Calculated properties

| Compound | Symmetry | Case | Method | Remark | Result | expt. |
|---|---|---|---|---|---|---|
| TaNb2Co8Ni | Pmm2 | - | DFT (PBE) | - | lattice parameter along the a axis 3.628 angstrom; lattice parameter b 3.655 angstrom; cell length c 10.96 angstrom | - |
| tetragonal silver indium diselenide | - | Zn-for-Ag substitution, 1 in every 8 substituted | DFT (r2SCAN) | - | lattice parameter along the a axis 6.113 angstrom; cell length c 12.01 angstrom; average bond length at the dopant site (4 nearest neighbors) 2.508 angstrom; volume change per atom -0.124 % | - |
| tetragonal zirconium dioxide | - | with -1.2% equibiaxial strain applied parallel to (001) | DFT (PBEsol) | - | lattice parameter along the a axis 3.544 angstrom; cell length c 5.204 angstrom | unstrained ZrO2 (P42/nmc): a = 3.599, c = 5.159 Å (powder X-ray diffraction) |
| silicon | Ia$\bar{3}$, no. 206 | - | DFT (PBE) | - | lattice parameter along the a axis 6.660 angstrom; density 2.526 g cm⁻³; mean nearest-neighbor separation 2.338 angstrom; minimum interatomic distance excluding H atoms 2.338 angstrom | a = 6.628 Å (polycrystal, X-ray diffraction), density = 2.559 g/cm³ (Si-III (gamma), cubic, metastable, after pressure release) |
| ScVSi$_2$ | Pmn2$_1$, no. 31 | - | DFT (PBE) | - | lattice parameter along the a axis 3.621 angstrom; lattice parameter b 6.754 angstrom; cell length c 5.053 angstrom | - |
| W$_3$MoSe$_4$Te$_4$ | P3m1, no. 156 | - | rev-vdW-DF2 | - | lattice parameter along the a axis 3.417 angstrom; cell length c 27.19 angstrom | - |
| LiGaTe2 | R3m | Hg substituting for Li, 25% Hg | DFT (PBE) | - | lattice parameter along the a axis 4.504 angstrom; average bond length at the dopant site (4 nearest neighbors) 2.887 angstrom; volume change per atom 4.348 % | - |
| HfTi$_3$N$_4$ | C2/m, no. 12 | O-for-N substitution (next to 2 Hf and 4 Ti), doped with 25% oxygen | DFT (PBEsol) | - | lattice parameter along the a axis 10.03 angstrom; lattice parameter b 3.035 angstrom; cell length c 5.307 angstrom; average bond length at the dopant site (6 nearest neighbors) 2.232 angstrom; volume change per atom 0.693 % | - |
| Sb$_4$As$_3$Br$_3$ | C2/m, no. 12 | - | PBE+D3(BJ) | - | lattice parameter along the a axis 18.87 angstrom; lattice parameter b 4.036 angstrom; cell length c 7.314 angstrom; density 5.704 g cm⁻³; mean nearest-neighbor separation 2.820 angstrom; cell angle beta (conventional cell) 95.95 degrees | - |
| molybdenum(VI) oxide-II | - | - | rev-vdW-DF2 | - | lattice parameter along the a axis 3.902 angstrom; lattice parameter b 3.703 angstrom; cell length c 7.256 angstrom | a = 3.954, b = 3.687, c = 7.095 Å (on the paper's own axes) |
| tungsten(VI) oxide | P$\bar{4}$2$_1$m, no. 113 | Ta-for-W substitution, doped with 12.5% tantalum | DFT (r2SCAN) | doubtful: the cells may differ in a second way, such as a distortion that only some of them made, so their differences needn't come from the stated change | lattice parameter along the a axis 7.657 angstrom; cell length c 3.856 angstrom; average bond length at the dopant site (6 nearest neighbors) 1.973 angstrom; volume change per atom 0.758 % | - |
| CsFe$_2$SiAs | I4mm, no. 107 | Rb-for-Cs substitution, 1 in every 5 substituted | DFT (PBEsol) | - | lattice parameter along the a axis 3.656 angstrom; cell length c 15.39 angstrom; average bond length at the dopant site (12 nearest neighbors) 3.584 angstrom; volume change per atom -0.886 % | - |
| strontium hexaboride | Pm$\bar{3}$m, no. 221 | - | DFT (r2SCAN) | - | lattice parameter along the a axis 4.191 angstrom; density 3.441 g cm⁻³; mean nearest-neighbor separation 1.901 angstrom; smallest interatomic separation 1.704 angstrom | a = 4.193 Å, density = 3.39 g/cm³ (288 K) |
| CaCdC$_2$O$_6$ | R$\bar{3}$, no. 148 | Si-for-C substitution, 1 in every 8 substituted | DFT (PBEsol) | - | lattice parameter along the a axis 5.035 angstrom; cell length c 16.45 angstrom; average bond length at the dopant site (3 nearest neighbors) 1.575 angstrom; volume change per atom 1.730 % | - |
| InAlSb$_2$ | R3m, no. 160 | Si-for-Al substitution, doped with 14.3% silicon | DFT (PBE) | - | lattice parameter along the a axis 4.555 angstrom; cell length c 22.33 angstrom; average bond length at the dopant site (4 nearest neighbors) 2.700 angstrom; volume change per atom 0.667 % | - |
| GeSi3C3Sn | P3m1 | - | DFT (LDA) | - | lattice parameter along the a axis 3.336 angstrom; cell length c 11.28 angstrom; density 4.759 g cm⁻³; mean nearest-neighbor separation 1.944 angstrom; smallest interatomic separation 1.853 angstrom | - |